the Nb-Cr compound NbCr<sub>3</sub> (Immm, #71) was studied in WC, where its theoretical energy band gap equals 0.00 eV.

Within PBEsol, CsCl-type RhIn (-2% biaxial strain parallel to (001)) is found to have an average volume per atom of 16.2 Å³/atom. Experimentally, unstrained RhIn (Pm-3m) has a volume of 16.32 Å³/atom (diffraction).